DFT results

compound, space group, case, functional, remark, result, measured
CdY4Se7, Cm, -, DFT-PBEsol, -, mean electron effective mass 0.63 m_e, -
TiZrW2N4, Amm2, -, PET-OMAD-S (machine-learned potential), without LO-TO splitting, highest zone-center phonon frequency 669 cm-1, -
BaRuAsO6, P312, -, hybrid DFT (HSE06), not the ground state, net magnetic moment 0.33 μB/atom, -
V6Mo3ZnW2, Immm, -, DFT-PBEsol, -, elastic Debye temperature 393.2 K, -
AlAsO4, I-4, "(001) biaxial strain, ε = +2%", MS-PBEl, -, "energy relative to the unstrained cell 1.084 meV/atom; mean in-plane stress, positive in tension 0.726 GPa", -
Zr2Ta2Cu, I4/mmm, -, DFT-PBEsol, -, "resistivity times mean free path, ρλ (in the basal plane) 7.376 10⁻¹⁶ Ω m²; resistivity times mean free path, ρλ (along c) 15.90 10⁻¹⁶ Ω m²; Poisson's ratio (Hill average) 0.356; longitudinal speed of sound in a polycrystal 4.261 km/s; transverse speed of sound in a polycrystal 2.014 km/s; elastic Debye temperature 256.4 K", -
KScO2, P6_3/mmc, -, DFT (LDA), doubtful: it includes the strain energy of another functional's geometry, formation energy -3.15 eV/atom, -
Cu2ZnGeTe4, I-42m, +1.5% uniaxial strain along [100], SG4, -, volume 26.6 Å³/atom, -
Rh2In3, P-3m1, uniaxial [0001] strain of -1.6%, hybrid DFT (HSE06), without LO-TO splitting, highest zone-center phonon frequency 208 cm-1, -
SnGeSeTe, P4mm, at p = 3 GPa, MACE-MPA-0 (machine-learned potential), -, volume 26.6 Å³/atom, -
MnCoPtNi, Pmmm, "(001) biaxial strain, ε = +0.75%", DFT (LDA), -, net magnetic moment 1.38 μB/atom, -
Fr2BaSrF6, Fm-3m, -, hybrid DFT (HSE06), -, lowest optical phonon at the zone centre (negative if imaginary) -62.63 cm⁻¹, -
L12 Ni3Ge, -, "(111) biaxial strain, ε = -3%", DFT (r2SCAN), without LO-TO splitting, highest zone-center phonon frequency 342 cm-1, -
AuCuInGaTe2Se2, P1, -, PBE0, -, volume 27.4 Å³/atom, -
Co2GaAl, P4/mmm, -, DFT-PBEsol, without LO-TO splitting, highest zone-center phonon frequency 369 cm-1, -
FeGaPb, F-43m, -, hybrid DFT (HSE06), not the ground state, computed band gap 0.00 eV, -
PtNi2Co3, P4/mmm, -, DFT-PBEsol, -, elastic constant C13 185.4 GPa; elastic constant C33 304.1 GPa; elastic constant C44 160.4 GPa; largest spin moment on one atom 1.748 μB; Poisson's ratio (Hill average) 0.285; longitudinal speed of sound in a polycrystal 5.782 km/s, -
Sr2RuH6, Fm-3m, "(001) biaxial strain, ε = +1%", hybrid DFT (HSE06), -, computed band gap 3.65 eV, -
omega-Fe, -, -, HSE03, -, volume 13.0 Å³/atom, "Fe (Im-3m): volume = 11.76 Å³/atom (298 K, diffraction)"
RuIrGe2, P4/mmm, -, DFT (LDA), -, density of states within about 0.2 eV of the Fermi level 0.703 states/eV per atom; mean Fermi velocity 3.801 10⁵ m/s, -
HfVSi2O7, C2, -, hybrid DFT (HSE06), -, formation energy -3.03 eV/atom, -
BaSr3CaO5, Cm, -, DFT-PBEsol, -, mean electronic relative permittivity 3.983; long-wavelength refractive index (mean over directions) 1.996, -
Rb4Se3S, P3m1, -, DFT-PBEsol, without LO-TO splitting, highest zone-center phonon frequency 359 cm-1, -
Ba2SeH2, I4/mmm, "+1% biaxial strain in (100), no Poisson relaxation", DFT (r2SCAN), -, computed smallest direct gap 2.446 eV, -
Na2AgF3, Immm, -, r²SCAN+SOC, -, formation energy -2.33 eV/atom, -
Ba2Ni2SnSbGe4, Amm2, on the lattice of Ba2Pt2SnSbGe4, DFT (r2SCAN), -, lowest optical phonon at the zone centre (negative if imaginary) 61.58 cm⁻¹, -
Zr4Ti3VAs4, C2/m, -, DFT (r2SCAN), -, density 6.822 g/cm³; mean distance to the nearest neighbour 2.692 Å; lattice constant a 5.336 Å; lattice constant b 14.69 Å; lattice constant c 5.336 Å; β of the conventional cell 90.37 °, -
ZnPt2In, Cmcm, -, DFT-PBEsol, -, density of states within about 0.2 eV of the Fermi level 0.252 states/eV per atom, -
HfZr3Au8, Immm, -, r²SCAN+SOC, -, volume 18.5 Å³/atom, -
ScIn2GaO6, P-6m2, -, DFT-PBEsol, -, lowest optical phonon at the zone centre (negative if imaginary) 76.83 cm⁻¹; mean electronic relative permittivity 4.672; mean lattice thermal conductivity at 300 K 12.59 W/(m K); lattice thermal conductivity across the c axis at 300 K 13.59 W/(m K); lattice thermal conductivity along the c axis at 300 K 10.59 W/(m K); mean lattice thermal conductivity at 300 K with a single isotope of each element 12.62 W/(m K), -
InAl5P4Bi2, P3m1, -, DFT-PBEsol, -, formation energy -0.20 eV/atom, -
SiGe, P-3m1, -, DFT-PBEsol, doubtful: the gap is so narrow that the bands may be crossed or inverted, computed band gap 0.05 eV, "Si0.5Ge0.5 (alloy, amorphous): optical gap = 1.43 eV (film, hydrogenated a-Si,Ge:H, about 50 at.% Ge, magnetron sputtered, Tauc plot)"